Within HSE, CdAs2 [Pna21] is found to have a volume per atom of 27.5 Å³ per atom. Within HISS, IrNiCu4Ag [Cm] is found to have a volume per atom of 12.8 Å³ per atom. Within GGA-PBEsol, Cu3Ru3Nb2 [P-3m1] is found to have a volume per atom of 13.8 Å³ per atom. Within PET-MAD-S 1.6 (machine-learned potential), In2S [P21/m] is found to have a volume per atom of 24.8 Å³ per atom. Fe2Co2Al [R-3m] was studied in EAM (force field), where its volume per atom equals 12.1 Å³ per atom. CeGaO3 [Pnma] was studied in GGA-PBEsol, where its volume per atom equals 11.6 Å³ per atom. Within r²SCAN, Pb6Se5 [C2/m] is found to have a volume per atom of 30.6 Å³ per atom. Mn5FeC2 [Pmn21] was studied in GGA-PBEsol, where its volume per atom equals 8.8 Å³ per atom. Within PET-OMat-S (machine-learned potential), Pt10In5Ga [P2/m] is found to have a volume per atom of 17.0 Å³ per atom. SnPtO4 [Cmmm] was studied in BEEF-vdW, where its volume per atom equals 12.1 Å³ per atom. PdNb2Se6 [C2/m] was studied in r2SCAN+rVV10, where its volume per atom equals 22.2 Å³ per atom. Within rVV10, Hf5Se6Te4 [Cm] is found to have a volume per atom of 28.5 Å³ per atom. V5InBC [Imm2] was studied in GGA-PBEsol, where its volume per atom equals 12.2 Å³ per atom. Within r²SCAN, YAlSi [P-62m] is found to have a volume per atom of 19.5 Å³ per atom. When YAlSi (Cmcm) is measured, the volume is 19.57 Å³/atom (diffraction). CaPdAs2 [Cmcm] was studied in GGA-PBEsol, where its volume per atom equals 20.3 Å³ per atom. Fe8Co2Pd4CuNi [I4/mmm] was studied in MACE-MPA-0 (machine-learned potential), where its volume per atom equals 12.8 Å³ per atom. BaAu2 [I41/amd] was studied in r²SCAN, where its volume per atom equals 29.1 Å³ per atom. Measurements on BaAu2 (P6/mmm) find a volume of 27.44 Å³/atom (diffraction). Within PET-OMat-S (machine-learned potential), Sc2TiZnN [P4/mmm] is found to have a volume per atom of 15.9 Å³ per atom. Lu2CCl2 [C2/m] was studied in r2SCAN+D3(BJ), where its volume per atom equals 20.0 Å³ per atom. InVO4 [I41/a] was studied in r²SCAN, where its volume per atom equals 11.0 Å³ per atom. Experiment gives InVO4 (Cmcm) a volume of 13.53 Å³/atom (diffraction). SrSO2 [Aea2] was studied in r²SCAN, where its volume per atom equals 16.4 Å³ per atom. Sr2MnReSi2 [P-4m2] was studied in PET-OMat-S (machine-learned potential), where its volume per atom equals 24.1 Å³ per atom. Within GGA-PBEsol, SrCa4Ag2 [P21/m] is found to have a volume per atom of 32.8 Å³ per atom. Within PET-OMat-S (machine-learned potential), LaCrB4 [Cmmm] is found to have a volume per atom of 10.8 Å³ per atom. Within r²SCAN, BeZn3Te4 [P-43m] is found to have a volume per atom of 26.8 Å³ per atom. Y3GeTe2 [C2/m] was studied in GGA-PBEsol, where its volume per atom equals 27.1 Å³ per atom. CaAu3Zn3 [P63/m] was studied in r²SCAN, where its volume per atom equals 18.3 Å³ per atom. Within Stillinger-Weber (force field), CdZnHg2STe3 [Amm2] is found to have a volume per atom of 30.0 Å³ per atom. Within GGA-PBEsol, Hf3Te [I-4] is found to have a volume per atom of 21.4 Å³ per atom. HfAuIn [Cmcm] was studied in PET-OMAD-S (machine-learned potential), where its volume per atom equals 21.1 Å³ per atom. Within r²SCAN, BaMg6Zn4 [P-6m2] is found to have a volume per atom of 21.8 Å³ per atom. Within r²SCAN, Sc3TiPd4 [Fmmm] is found to have a volume per atom of 17.4 Å³ per atom.